First-principles data

TiAl2 (space group Cmmm), +2.25% shear strain between [100] and [001]
functional: r2SCAN
mean distance to the nearest neighbour: 2.721 Å
shortest distance from Ti to its first shell of neighbours: 2.720 Å
longest distance from Ti to its first shell of neighbours: 2.989 Å

La₅ScIn₂N₂ (space group I4/mmm, tetragonal)
functional: PBEsol
remark: doubtful: the cell and its end members may not have kept one structure
energy of mixing from Sc3InN and La3InN in the Pm-3m structure: 37.01 meV/atom

NiPd (space group R3̄m, rhombohedral), constrained to the NiCu lattice
functional: PBEsol
density of states within about 0.2 eV of the Fermi level: 1.427 states/eV per atom
mean Fermi velocity: 3.077 10⁵ m/s
spin polarisation near the Fermi level: -58.66 %
largest spin moment on one atom: 0.737 μB

MgBe₂Se₂S (space group Cc, monoclinic)
functional: optB86b-vdW
volume: 18.9 Å³ per atom

SrGeTe₂ (space group R3̄m, rhombohedral)
functional: LDA
calculated band gap: 1.47 eV

Ni₇Al (space group I4/mmm, tetragonal), (100) biaxial strain, ε_∥ = +1.5%, ε_⊥ = 0
functional: MS-B86bl
calculated band gap: 0.00 eV

LiCaRuGa₃ (space group R3m, rhombohedral), -1.5% (0001) biaxial strain
functional: HSE06
lowest optical phonon at the zone centre (negative if imaginary): 113.8 cm⁻¹

W₂B (space group I4/mcm, tetragonal), +1.5% (110) biaxial strain
functional: MS2
density of states within about 0.2 eV of the Fermi level: 0.565 states/eV per atom

ZrNbAlGa₃ (space group R3m, rhombohedral)
functional: r2SCAN
volume: 16.2 Å³ per atom

ZrMoS₄ (space group Pm, monoclinic), (001) biaxial strain, ε_∥ = +3%, ε_⊥ = 0
functional: HSE06+D3(BJ)
density of states within about 0.2 eV of the Fermi level: 0.196 states/eV per atom
energy relative to the unstrained cell: 24.07 meV/atom
mean in-plane stress, positive in tension: 6.657 GPa

ordered TiGe₀.₅Si₀.₅ (space group Pmma, orthorhombic)
functional: HSE06
calculated band gap: 0.00 eV

TiMnRhSi (space group F4̄3m, cubic)
functional: PBEsol
mean electron mass: 0.54 electron masses

cubic KTaO₃
functional: HLE16
mean electronic relative permittivity: 5.522
long-wavelength refractive index (mean over directions): 2.350
birefringence (extraordinary less ordinary index): 0.000
measured: electronic permittivity = 4.592, refractive index = 2.24 (cubic perovskite, single crystal, paraelectric phase)

CaMgIn (space group P4/nmm)
functional: LDA
volume: 25.9 Å³ per atom

berndtite (SnS₂) (space group P3̄m1, trigonal), +2.4% strain along the [112̄0] axis, no transverse cell relaxation
functional: r2SCAN+D3(BJ)
remark: without LO-TO splitting
top optical phonon: 337 cm⁻¹
measured: unstrained SnS2 (P-3m1): highest zone-centre phonon = 339 cm⁻¹ (single crystal, room-temperature far-infrared reflectivity)

BaAgSiGe2 (space group I4mm)
functional: PBEsol
resistivity from phonons at 300 K (in the basal plane): 11.83 μΩ cm
resistivity from phonons at 300 K (along c): 72.53 μΩ cm
electron-phonon coupling constant λ: 0.337
electrons' mean free path at 300 K: 12.03 nm

K2PtS2 (space group Immm), +1% biaxial strain in the (010) plane
functional: r2SCAN
longest distance from K to its first shell of neighbours: 4.116 Å
strain normal to the (010) plane: -0.710 %

ZrNb₃C₂P₂ (space group P3m1, trigonal)
functional: PBEsol
energy of formation: -0.99 eV per atom

Pd₇Cd (space group Fm3̄m, cubic)
functional: PET-MAD-S 1.6 (machine-learned potential)
lowest optical phonon at the zone centre (negative if imaginary): 97.26 cm⁻¹

MoCo₅ (space group P6̄2m, hexagonal)
functional: HSE06
calculated band gap: 0.00 eV

MgCd₂CuO₄ (space group R3m, rhombohedral)
functional: r2SCAN
density of states within about 0.2 eV of the Fermi level: 0.293 states/eV per atom
spin polarisation near the Fermi level: -95.09 %
largest spin moment on one atom: 0.620 μB

CaCuAsN (space group P4/nmm, tetragonal)
functional: r2SCAN+SOC
volume: 15.7 Å³ per atom

ZrCuGaAl (space group Pmmm, orthorhombic)
functional: PET-OMAD-S (machine-learned potential)
shear modulus (Hill average): 64.30 GPa
Young's modulus (Hill average): 160.9 GPa
Poisson's ratio (Hill average): 0.251
longitudinal speed of sound in a polycrystal: 5.410 km/s
transverse speed of sound in a polycrystal: 3.120 km/s
elastic Debye temperature: 411.0 K

YPb2 (space group Cmcm), +0.75% biaxial strain in the (100) plane
functional: r2SCAN
calculated band gap: 0.00 eV

ordered Hf₀.₅Zr₀.₅RhAs (space group P4̄m2, tetragonal)
functional: PBEsol
volume: 18.2 Å³ per atom

Ba₄AsI₅ (space group C2/m, monoclinic)
functional: PET-OMat-S (machine-learned potential)
bulk modulus: 10 GPa

B11 TiCu, -1.5% (110) biaxial strain
functional: EAM (force field)
energy relative to the unstrained cell: 4.703 meV/atom
mean in-plane stress, positive in tension: -3.564 GPa

TaCrC (space group P3m1, trigonal), +1.5% (112̄0) biaxial strain
functional: PBEsol
lowest optical phonon at the zone centre (negative if imaginary): 192.9 cm⁻¹

Al4N3P (space group Cm)
functional: PET-MAD-S 1.6+D3(BJ) (machine-learned potential)
elastic Debye temperature: 804.1 K

InGa5NPSb4 (space group Pmm2)
functional: r2SCAN
density: 5.603 g/cm³
mean distance to the nearest neighbour: 2.344 Å
lattice constant a: 4.138 Å
lattice constant b: 12.34 Å
lattice constant c: 5.778 Å
mean distance from In to its nearest neighbour: 2.344 Å

NaAgAsCl6 (space group C2)
functional: r2SCAN+SOC
remark: doubtful: the average over energy may be far from the value at the Fermi level itself, and can even change the other way
density of states within about 0.2 eV of the Fermi level: 0.555 states/eV per atom

ordered Ge₀.₅Si₂Sn₀.₅C₂ (space group I4̄, tetragonal), [001] axis strained uniaxially by +0.75%
functional: vdW-DF2
energy relative to the unstrained cell: 0.506 meV/atom
uniaxial stress, positive in tension: 1.610 GPa